[PET-MAD-S 1.6 (machine-learned potential)] ZnS (P63mc), +0.8% biaxial strain in the (0001) plane: V/N = 19.8 Å³/atom; vs measured: unstrained ZnS (10-layer polytype, P63mc): volume = 19.76 Å³/atom (diffraction)
[PBEsol] HfPt6Si6 (P6/mmm), at p = 5 GPa: V/N = 15.0 Å³/atom
[PET-OMat-S (machine-learned potential)] Ba2CaMoO6 (Fm-3m), +1.5% (001) biaxial strain: V/N = 15.6 Å³/atom; vs measured: unstrained Ba2CaMoO6 (Fm-3m): volume = 14.71 Å³/atom (diffraction)
[PBEsol] Hf2NbO6 (P-3m1), -3% (0001) biaxial strain: V/N = 10.2 Å³/atom